[HLE17] MgCdHg2Se4 [R3m]: hole mass (harmonic mean over directions) = 0.220 m_e
[DFT-LDA] C2H4N2Te2 [P2_1/c] (remark: doubtful): hole mass (harmonic mean over directions) = 0.997 m_e
[rev-vdW-DF2] Ti2VS3Se3 [Cm]: volume = 19.7 Å³ per atom
[MS-PBEl] V2MoO6 [P-31m] (remark: doubtful: it includes the strain energy of another functional's geometry): energy of formation = -2.15 eV per atom
[vdW-DF2] Ge2Cd2STe3 [P4/mmm]: volume = 30.1 Å³ per atom
[HSE06 hybrid DFT] ZrTi3Co2Ni2Ge4 [Pm], at 3 GPa: volume = 13.8 Å³ per atom
[MACE-MPA-0 (machine-learned potential)] Cu7Ag2 [P-31m]: volume = 13.5 Å³ per atom
[HSE06 hybrid DFT] Co2B [I4/mcm], +1% uniaxial strain along [110] (remark: doubtful): volume = 8.7 Å³ per atom [lab value: unstrained Co2B (I4/mcm): volume 8.85 Å³/atom (diffraction)]
[HSE06 hybrid DFT] MgHg2Zn3Te6 [Pmm2], at 3 GPa: lattice constant a = 4.385 Å, lattice constant b = 4.393 Å, lattice constant c = 18.66 Å, density = 6.408 g/cm³, mean distance to the nearest neighbour = 2.665 Å, shortest distance from Te to its first shell of neighbours = 2.623 Å
[r2SCAN-L] WTiCrC3 [P3m1]: net moment = 0.10 μB per atom
[DFT (PBEsol)] NbNi2Si2 [I4/mmm]: volume = 12.7 Å³ per atom
[PET-MAD-S 1.6 (machine-learned potential)] Mg3Pd4Al [I4/mmm]: energy of formation = -0.79 eV per atom
[r2SCAN+D3(BJ)] C6Al2Cl10N2S4 [P-1], at 2 GPa: lattice constant a = 6.654 Å, lattice constant b = 6.917 Å, lattice constant c = 11.27 Å, density = 2.252 g/cm³, mean distance to the nearest neighbour = 1.757 Å, shortest distance from N to its first shell of neighbours = 1.338 Å [lab value: C6Al2Cl10N2S4 (P-1): a = 7.202, b = 7.229, c = 11.284 Å (293 K, X-ray diffraction, on the paper's own axes)]
[DFT (PBEsol)] CaSeO3 [P2_1/c], -0.75% biaxial strain in the (010) plane: mean electron mass = 1.21 electron masses
[r2SCAN meta-GGA] Zr2V2C3N [R-3m]: density = 6.463 g/cm³, mean distance to the nearest neighbour = 2.185 Å, lattice constant a = 3.160 Å, lattice constant c = 29.80 Å, mean distance from the Zr site to its 6 nearest neighbours = 2.270 Å
[TPSS] K2Ag3Br5 [C2/m]: calculated band gap = 2.12 eV
[r2SCAN+rVV10] Ti2Ir2Co2CdGa [P-4m2] (remark: doubtful: the run may have ended in a false, metastable or unconverged electronic or spin state): energy of formation = -0.45 eV per atom
[SCAN+rVV10] Nb8Pt [Fmmm]: density of states within about 0.2 eV of the Fermi level = 0.716 states/eV per atom
[MACE-MPA-0+D3(BJ) (machine-learned potential)] Ge2TiSiO8 [Pmmm]: volume = 9.3 Å³ per atom
[DFT-LDA] güggenite (MgCu2O3): density of states within about 0.4 eV of the Fermi level = 0.383 states/eV per atom
[HSE06 hybrid DFT] MnGa2BiO8 [Cmmm], on the lattice of MnGa2SbO8: largest spin moment on one atom = 2.582 μB
[DFT (PBEsol)] Cu2AuInTiSe4 [P-42m]: hole mass (harmonic mean over directions) = 0.916 m_e
[DFT (PBEsol)] Sr2ScIn3O8 [R-3m]: volume = 14.8 Å³ per atom
[r2SCAN meta-GGA] Sc5Ag4Zn [P4/mmm], -4.5% uniaxial strain along [110], other dimensions held (remark: doubtful): energy relative to the unstrained cell = 18.57 meV/atom